First-principles data

Formula	Space group	System	Method	Remark	Calculated E_g [eV]	measured
wurtzite Si0.5Ge0.5	No. 186	-	HSE	-	1.01	Si0.5Ge0.5 (alloy, amorphous): optical gap 1.43 eV (film, hydrogenated a-Si,Ge:H, about 50 at.% Ge, magnetron sputtered, Tauc plot)
trigonal Pb5Ge2Si5	No. 156	-	GGA-PBEsol	-	0.00	-
trigonal ordered Ga0.5Al0.5As	No. 156	-2.4% biaxial strain parallel to (0001), zero out-of-plane strain	GW (G₀W₀@PBE)	-	1.61	-
monoclinic TaVSe5 (tantalum vanadium selenide)	No. 6	-	r²SCAN+D3(BJ)-ATM	-	0.00	-
tetragonal InBP2	No. 115	(001) biaxial strain, ε = +3%	WC	-	0.00	-
cubic LiF (lithium fluoride)	No. 225	(001) biaxial strain, ε = -0.5%	GGA-PBE	-	8.95	unstrained LiF (rock salt, Fm-3m): band gap 13.7 eV (mostly low-temperature values)
trigonal HfNb2Mo3N6 (hafnium niobium molybdenum nitride)	No. 156	-	DFT-LDA	-	0.00	-
body-centered cubic Zr	-	at a pressure of 0.5 GPa	rSCAN	-	0.00	Zr (β (bcc), Im-3m) at ambient pressure: band gap 0 eV (metallic, no gap)
orthorhombic ordered Ga0.2Al0.8Sb	No. 44	(100) biaxial strain, ε = +0.75%	GGA-PBEsol	-	0.87	Ga0.2Al0.8Sb (alloy, F-43m): band gap 1.49 eV (300 K, cast ingot, p-type 8.6e17 to 2.8e18 cm-3, optical)
cubic SnKI3	-	at a pressure of 6 GPa	TASK	-	0.00	-
hexagonal TaW3S8 (tantalum tungsten sulfide)	No. 187	-	r²SCAN	-	0.00	-
trigonal ordered Ga0.5Al0.5Sb	No. 156	(11-20) biaxial strain, ε = -3%	DFT-LDA	doubtful: the gap is so narrow that the bands may be crossed or inverted	0.10	-
monoclinic MgGeO3	No. 12	-	PBE0	-	5.22	MgGeO3 (Pbca): optical gap 5.68 eV (polycrystal, 295 K, diffuse reflectance)
monoclinic AgInW2O8 (silver indium tungsten oxide)	No. 13	-	WC	-	1.95	AgInW2O8 (P2/c): band gap 3.12 eV (nanostructure, UV-vis diffuse reflectance)
tetragonal VNbO4 (vanadium niobium oxide)	No. 119	(100) biaxial strain, ε = +1%	DFT-LDA	-	0.00	-
trigonal ordered WS1.75Se0.25	No. 156	(0001) biaxial strain, ε = +1.6%	GFN1-xTB (tight binding)	-	0.87	-
tetragonal Mn2Cu2AsSb	No. 99	[001] axis strained uniaxially by -1.2%	GGA-PBEsol	not the ground state	0.00	-
monoclinic Pb-Bi compound PbBi	No. 12	(001) biaxial strain, ε = +0.8%	GGA-PBE	-	0.00	-
trigonal Ga5AlN6 (gallium aluminum nitride)	No. 156	(0001) biaxial strain, ε = -2.4%	GW (G₀W₀@PBE)	-	3.51	-
monoclinic AlNbO4 (aluminum niobium oxide)	No. 13	-	GW (G₀W₀@PBE)	-	4.88	-
orthorhombic HfWO5 (hafnium tungsten oxide)	No. 25	lattice fixed to that of TiWO5	GGA-PBE	-	0.16	-
orthorhombic RuWO5 (ruthenium tungsten oxide)	No. 38	-	GGA-PBE	-	0.00	-
InGaAs2	P3m1	on the lattice of InGaSb2	PBE0	doubtful: the run may have ended in a false, metastable or unconverged electronic or spin state	0.61	Ga0.5In0.5As (alloy, F-43m): band gap 0.72 eV (polycrystal, 300 K, direct, n = 5e16 to 2.5e18 cm-3, photoconductivity)
VSn2	P6222	-	GGA-PBEsol	-	0.00	-